With DFT-r2SCAN, we obtain for orthorhombic La3 O7 Sb1 in Cmcm a V/N of 15.0 Å^3/atom.
With DFT-r2SCAN, we obtain for Li4BaCu3 in P-62m a V/N of 21.4 Å^3/atom.
Calculations on monoclinic CsCuBr4 (cesium copper bromide) in P21/c with r²SCAN+rVV10 yield a V/N of 33.7 Å^3/atom.
Calculations on cubic CdIn3Sb4 (cadmium indium antimonide) in P-43m with r²SCAN+rVV10 yield a V/N of 34.4 Å^3/atom.
With r²SCAN+rVV10, we obtain for orthorhombic Cu3NbO4 (copper niobium oxide) in Cmmm a V/N of 13.8 Å^3/atom.
With DFT-r2SCAN, we obtain for pyrite iridium diselenide a V/N of 18.5 Å^3/atom. Experimentally, IrSe2 (Pnma) has a volume of 19.35 Å³/atom (diffraction).
With DFT-r2SCAN, we obtain for rhombohedral CsNi3HgSe2 (cesium nickel mercury selenide) in R-3m a V/N of 25.5 Å^3/atom.
With DFT-r2SCAN, we obtain for MnCr2Se4 in C2/m a V/N of 20.9 Å^3/atom.
With r²SCAN+rVV10, we obtain for monoclinic antimony trioxide in P21/m a V/N of 16.6 Å^3/atom. Experimentally, Sb2O3 (Fd-3m) has a volume of 17.17 Å³/atom (diffraction).
With r²SCAN+rVV10, we obtain for monoclinic B1 Na1 O5 U1 in Cm a V/N of 13.3 Å^3/atom. In experiments on B1 Na1 O5 U1 (Pbcm), the volume is 13.28 Å³/atom (diffraction).
With DFT-r2SCAN, we obtain for orthorhombic Hg1 Li2 O4 Si1 in Pnma a V/N of 11.2 Å^3/atom.
With DFT-r2SCAN, we obtain for ZrBe2H2 in P-3m1 a V/N of 8.4 Å^3/atom.
Calculations on orthorhombic Y2CoRhB4 (yttrium cobalt rhodium boride) in Pmn21 with DFT-r2SCAN yield a V/N of 12.0 Å^3/atom.
Calculations on Heusler LuPd2In with DFT-PBEsol yield a V/N of 18.1 Å^3/atom.
With r²SCAN+rVV10, we obtain for tetragonal intermetallic Pt3ZnAl5 in I-4m2 a V/N of 17.0 Å^3/atom.
Calculations on trigonal Hg3WF6 (mercury tungsten fluoride) in P-31m with rev-vdW-DF2 yield a V/N of 20.8 Å^3/atom.
With DFT-PBEsol, we obtain for hexagonal TaSb (tantalum antimonide) in P-6m2 a V/N of 20.5 Å^3/atom.
With DFT-PBEsol, we obtain for LuPd2Au in P4/mmm a V/N of 16.8 Å^3/atom.
With DFT-r2SCAN, we obtain for tetragonal CsLaS6 (cesium lanthanum sulfide) in P4/nbm a V/N of 26.7 Å^3/atom.
With r²SCAN+rVV10, we obtain for hexagonal Ba2ZnCl6 (barium zinc chloride) in P-62m a V/N of 28.3 Å^3/atom.
Calculations on rhombohedral CuInHfO4 (copper indium hafnium oxide) in R3m with DFT-r2SCAN yield a V/N of 14.5 Å^3/atom.
Calculations on orthorhombic LuSnGe (lutetium tin germanide) in Cmcm with DFT-r2SCAN yield a V/N of 22.4 Å^3/atom.
Calculations on tetragonal KRuAs (potassium ruthenium arsenide) in P4/nmm with r²SCAN+rVV10 yield a V/N of 22.6 Å^3/atom.
With r²SCAN+rVV10, we obtain for gamma-SnF2 in P41212 a V/N of 17.4 Å^3/atom. Experimentally, SnF2 (P212121) has a volume of 18.11 Å³/atom (diffraction).